Computed values

crystal; space group; case; theory; result; expt.
orthorhombic Al2 Cu2 Ni1 Rh3; Fmm2; -; DFT-PBEsol; volume 12.7 Å3/atom; -
Mo2S3Se; P3m1; As substituting for S (site 1 of 3), 1 in 12; DFT (LDA); "calculated largest spacing between adjacent energy levels near the Fermi level 0.454 eV; calculated E_LUMO − E_HOMO 0.000 eV"; Mo2S3Se (alloy, P63/mmc): optical gap = 1.79 eV (1 layer, photoluminescence)
tetragonal Al2 Pt1 Rh1(110) surface; P4/mmm; 8.8 Å film; DFT-r2SCAN; E_vac − E_F 4.84 eV; -
In1 N1(10-10) surface; -; 9.2 Å film; DFT-HSE06; IP 5.66 eV; -